First-principles data

Cu4TiMg (F-43m); PET-OMAD-S (machine-learned potential); volume: 13 Å³/atom
monoclinic yttrium(III) oxide, at 5 GPa; DFT-PBEsol; volume: 13 Å³/atom; vs measured: Y2O3 (Ia-3) at ambient pressure: volume 14.89 Å³/atom (diffraction)
SnIn2FeO6 (R3); SevenNet-l3i5 (machine-learned potential); volume: 13 Å³/atom
C13H10N4Te5 (C2), -1.5% biaxial strain in the (010) plane; r2SCAN+D4+SOC; hole mass (harmonic mean over directions): 1.412 m_e
AuNi2Hf2 (P4/mbm); PET-OMat-S (machine-learned potential); volume: 16 Å³/atom
Ni6Co2MnFe3 (Pm); PET-OMat-S (machine-learned potential); volume: 11 Å³/atom
ordered BaSn0.75Ge2.25 (Cm); PET-OMat-S (machine-learned potential); volume: 27 Å³/atom
Zn2PbSrCl8 (I-4), on the lattice of SrCaZn2Cl8; DFT-r2SCAN; theoretical smallest direct gap: 4.929 eV
Pd8AgGe2 (C2/m); DFT-r2SCAN; formation energy: -0.3 eV/atom
WNb2O8 (Cm); DFT-PBEsol; mean distance from the Nb site to its 2 nearest neighbours: 1.853 Å
3R-MoSe2 (R3m), -1% uniaxial strain along [0001]; HSE06+D3; mean electron effective mass: 0.53 m_e; vs measured: MoSe2 (P63/mmc): electron mass 0.8 m_e (monolayer)
tetragonal pentatungsten trisilicide, +0.8% biaxial strain in the (110) plane; r2SCAN+SOC; density of states within about 0.4 eV of the Fermi level: 0.549 states/eV per atom
InCdAg6 (P4/mmm); DFT-HSE06 (remark: doubtful: the cells may differ in a second way, such as a distortion that only some of them made, so their differences needn't come from the stated change); lowest optical phonon at the zone centre (negative if imaginary): 75.46 cm⁻¹
NbZr2Se2Te4 (P3m1); M11-L; density of states within about 0.2 eV of the Fermi level: 0.428 states/eV per atom
IrSnSr2O6 (C2/m); MACE-MPA-0 (machine-learned potential); lowest optical phonon at the zone centre (negative if imaginary): 80.82 cm⁻¹
GaAl3Ni4Mn4Nb4 (P-43m); DFT-r2SCAN; bulk modulus: 204 GPa